compound; space group; case; measured; functional; remark; result
zinc-blende Sn0.5Ge0.5; -; -; -; MS2; doubtful: it includes the strain energy of another functional's geometry; E_f 0.03 eV/atom
trigonal Rb2Co2Si2O7; #162; -; -; PBE+U; -; net magnetization 0.46 μ_B/atom
portlandite CaH2O2; -; -; -; GW (G0W0@PBE); -; theoretical direct band gap 6.818 eV
tetragonal Fe5Co2PdNi2; #123; -; -; vdW-DF-cx; -; net magnetization 1.87 μ_B/atom
orthorhombic Ti4Cr4CN7; #38; -; -; BLYP; -; theoretical band-gap energy 0.00 eV
trigonal ordered Cd0.375Zn0.625S; #156; uniaxial ε_[1-100] = +3%, ε_⊥ = 0; -; r²SCAN; -; theoretical band-gap energy 1.68 eV
rhombohedral Li8GeO6; #148; (0001) in-plane biaxial strain of -0.8%; -; GGA-PBEsol; -; "E_strain 1.000 meV per atom; average in-plane normal stress (+ tensile, − compressive) -1.929 GPa"
monoclinic LuTaO4; #7; -; -; DFT-LDA; -; bulk modulus B_0 172 GPa
PbSrNb2O6; P4/mmm; -1.2% biaxial strain in the (001) plane; -; PET-OMAD-S (machine-learned potential); -; "E_strain 4.571 meV per atom; average in-plane normal stress (+ tensile, − compressive) -4.753 GPa"
orthorhombic MoSO6; #31; -; -; HSE; doubtful: so small a gap may close between the k-points; theoretical band-gap energy 0.09 eV
orthorhombic AuTe2Cl; #63; pressure: 1.5 GPa; AuTe2Cl (Cmcm) at ambient pressure: volume = 26.16 Å³/atom (diffraction); r²SCAN; -; average volume per atom 26.4 A^3/atom
monoclinic ordered NbAs0.25P0.75; #8; -; -; PET-MAD-S 1.6 (machine-learned potential); without LO-TO splitting; ω_max(Γ) 376 cm⁻¹
tetragonal PbHfO3; #99; pressure: 4 GPa; -; PBEsol0; doubtful: it includes the strain energy of another functional's geometry; relative enthalpy ΔH vs. the Pm-3m polymorph -30.14 meV per atom
orthorhombic SrGa2S4; #66; -; -; PET-OMat-S (machine-learned potential); -; average volume per atom 24.4 A^3/atom
monoclinic YGa2AlP4; #6; -; -; HSE06@PBE; -; theoretical direct band gap 2.095 eV
orthorhombic PtSn4; #68; -; volume = 23.39 Å³/atom (diffraction); PET-OMat-S (machine-learned potential); -; average volume per atom 24.8 A^3/atom